potassium triniobate (KNb3O8) (space group Cmcm, No. 63)
functional: r2SCAN+rVV10
atomic volume: 15 Å³/atom
experiment: volume = 14.91 Å³/atom (diffraction)

NaRa2IO6 (space group P6_3/mmc, No. 194)
functional: r2SCAN meta-GGA
atomic volume: 19 Å³/atom

P4N3Cl11 (space group P1, No. 1)
functional: r2SCAN+D4
atomic volume: 25 Å³/atom

CsCr3S5 (space group C2/m, No. 12)
functional: DFT (PBE)
ρ: 4.12 g/cc
signed distance to the hull of all other phases (positive above): -10 meV/atom
E_coh: 4.01 eV per atom

GdAsO4 (space group Cmcm)
functional: DFT (PBE)
atomic volume: 16 Å³/atom

Rh2VSn (space group Fm-3m, No. 225)
functional: DFT (PBE)
site magnetic moment (max.): 1.63 μ_B
spontaneous magnetization: 0.48 T
absolute value of the spin polarization at EF: 60 %
energy of the lowest non-ferromagnetic order relative to the ferromagnetic state: 30 meV per magnetic atom

Ni3Al2O8 (space group C2/m, No. 12)
functional: r2SCAN+U
ρ: 4.60 g/cc
DOS at the Fermi level: 0.317 per eV per atom

K3MnS4 (space group I-43m, No. 217)
functional: r2SCAN meta-GGA
magnetization M: 0.0 Bohr magnetons per atom

Th2Mn3Fe (space group C2, No. 5)
functional: r2SCAN meta-GGA
magnetization M: 0.0 Bohr magnetons per atom

potassium alanate (KAlH4) (space group P3_221, No. 154)
functional: r2SCAN meta-GGA
atomic volume: 20 Å³/atom
experiment: KAlH4 (I41/a): volume = 15.62 Å³/atom (diffraction)

MnBrCl (space group P212121)
functional: r2SCAN+U+rVV10
magnetization M: 0.0 Bohr magnetons per atom

CdZn3S4 (space group P-43m)
functional: r2SCAN meta-GGA
magnetization M: 0.0 Bohr magnetons per atom

InSnCl5 (space group P2_1, No. 4)
functional: HSEsol
atomic volume: 31 Å³/atom

TmInO3 (space group R32, No. 155)
functional: r2SCAN meta-GGA
remark: 4f moments left out
magnetization M: 0.0 Bohr magnetons per atom

LuTl3 (space group I4/mmm, No. 139)
functional: r2SCAN meta-GGA
atomic volume: 26 Å³/atom
experiment: LuTl3 (Pm-3m): volume = 25.18 Å³/atom (diffraction)

CuAuSeS3 (space group P2_1/m, No. 11)
functional: r2SCAN+rVV10
ρ: 6.14 g/cc
E_coh: 3.42 eV per atom

Li2MgZrO4 (space group I-4m2)
functional: r2SCAN meta-GGA
ρ: 4.06 g/cc
E_coh: 5.68 eV per atom

As4O3S3 (space group R-3, No. 148)
functional: r2SCAN+D4
magnetization M: 0.0 Bohr magnetons per atom

LuCd2NbO6 (space group R3, No. 146)
functional: r2SCANh
calculated smallest direct band-gap energy Eg,dir: 3.93 eV
ρ: 7.61 g/cc
signed distance to the hull of all other phases (positive above): 45 meV/atom

Ba2LaMg3 (space group P63/mmc)
functional: r2SCAN meta-GGA
absolute value of the spin polarization at EF: 25 %

NpPd2Ge2 (space group P4/nmm, No. 129)
functional: DFT (PBEsol)
formation energy from the elements: -0.4 eV per atom

K2CuSe2 (space group Pmm2), no spin
functional: r2SCAN meta-GGA
formation energy from the elements: -0.9 eV per atom

silver tetraiodomercurate (Ag2HgI4) (space group I-4, No. 82), gap: HSE06, wavelength: 450, thickness: 500
functional: r2SCAN+rVV10 with independent particles and HSE06's gap, where absorption reaches 1 per μm
photon energy at which the absorption coefficient reaches 1 μm⁻¹: 2.24 eV

Nb3Si (space group I-4, No. 82), NSP calculation
functional: r2SCAN meta-GGA
atomic volume: 17 Å³/atom
experiment: Nb3Si (Pm-3m): volume = 18.79 Å³/atom (diffraction)